DFT results

DFT (PBE) gives K2SnBr3I3 [Fmm2] (remark: without LO-TO splitting) an ω_max(Γ) of 197 1/cm.

DFT (PBEsol) gives WMo2Si6 [C222] (uniaxial strain ε = -4.5% along [010]) (remark: without LO-TO splitting) an ω_max(Γ) of 461 1/cm.

DFT (PBEsol) predicts that gamma-titanium aluminide [P4/mmm] (remark: without LO-TO splitting) has an ω_max(Γ) of 312 1/cm.

SevenNet-l3i5 (machine-learned potential) predicts that Na2TaSbO6 [R-3] (remark: without LO-TO splitting) has an ω_max(Γ) of 864 1/cm.

rSCAN predicts that wurtzite indium phosphide ((0001) biaxial strain, ε = +2%) (remark: without LO-TO splitting) has an ω_max(Γ) of 325 1/cm. In experiments on unstrained InP (zinc blende (B3), F-43m), the highest zone-centre phonon is 306.9 cm⁻¹ (confocal micro-Raman).

DFT (PBEsol) predicts that WSiGe [P3_212] (remark: without LO-TO splitting) has an ω_max(Γ) of 359 1/cm.

DFT (PBE) gives vanadium monohydride (VH) [Fm-3m] (in the NiH lattice) (remark: without LO-TO splitting) an ω_max(Γ) of 1303 1/cm.

SevenNet-l3i5 (machine-learned potential) predicts that ScInO3 [I4/mcm] (remark: without LO-TO splitting) has an ω_max(Γ) of 930 1/cm.

MACE-MPA-0 (machine-learned potential) gives KLaTi2O6 [Fm-3m] (remark: without LO-TO splitting) an ω_max(Γ) of 826 1/cm.

DFT (PBE) gives magnesium phosphide (Mg3P2) [Pn-3m] ((111) biaxial strain, ε = +1.5%) (remark: without LO-TO splitting) an ω_max(Γ) of 370 1/cm.

DFT (PBEsol) predicts that KInS2 [R-3m] ((0001) biaxial strain, ε = +1.5%) (remark: without LO-TO splitting) has an ω_max(Γ) of 272 1/cm.

DFT (PBE) gives A15 V3As [Pm-3n] (biaxially strained by +1.5% in the (110) plane, cell otherwise fixed) (remark: without LO-TO splitting) an ω_max(Γ) of 274 1/cm.

DFT (PBE) predicts that antiperovskite Ni3ZnN (in the Mn3ZnN lattice) (remark: without LO-TO splitting) has an ω_max(Γ) of 562 1/cm.

DFT (PBE) predicts that rocksalt cesium bromide [Fm-3m] (remark: without LO-TO splitting) has an ω_max(Γ) of 64 1/cm. Experimentally, CsBr (Pm-3m) has a highest zone-centre phonon of 76.39 cm⁻¹ (measured phonon dispersion).

DFT (LDA) gives wurtzite InAs [P63mc] (+0.5% biaxial strain in the (11-20) plane) (remark: without LO-TO splitting) an ω_max(Γ) of 219 1/cm. When InAs (P63mc) is measured, the highest zone-centre phonon is 217.2 cm⁻¹ (nanostructure, 78 K, Raman scattering).

PET-OMat-S (machine-learned potential) gives TaCo2Ni [Pmm2] (remark: without LO-TO splitting) an ω_max(Γ) of 257 1/cm.

MACE-MPA-0 (machine-learned potential) gives SrCaO2 [R-3m] (remark: without LO-TO splitting) an ω_max(Γ) of 429 1/cm.

PBE+D3(BJ) gives NbTiS4 [P-6m2] (remark: without LO-TO splitting) an ω_max(Γ) of 397 1/cm.

DFT (PBE) gives Sn3SiC4 [P-43m] (+2.4% biaxial strain in the (001) plane) (remark: without LO-TO splitting) an ω_max(Γ) of 645 1/cm.

DFT (PBEsol) predicts that Sc2InGaO6 [P-3m1] (+1% biaxial strain in the (0001) plane) (remark: without LO-TO splitting) has an ω_max(Γ) of 628 1/cm.

DFT (PBE) gives CuAu-type InGaP2 ((001) biaxial strain, ε = -2%) (remark: without LO-TO splitting) an ω_max(Γ) of 337 1/cm. Experimentally, unstrained InGaP2 (alloy, F-43m) has a highest zone-centre phonon of 372 cm⁻¹ (infrared transmission).

PBE+D3(BJ) gives indium monoselenide (InSe) [R3m] ((0001) biaxial strain, ε = +1.5%) (remark: without LO-TO splitting) an ω_max(Γ) of 218 1/cm. Measurements on unstrained InSe (gamma (layered), R3m) find a highest zone-centre phonon of 227 cm⁻¹ (Raman).

SevenNet-l3i5 (machine-learned potential) gives AgTa3O8 [Pmmn] (remark: without LO-TO splitting) an ω_max(Γ) of 962 1/cm.

EAM (force field) gives CoPt2Al [R3m] (remark: without LO-TO splitting) an ω_max(Γ) of 291 1/cm.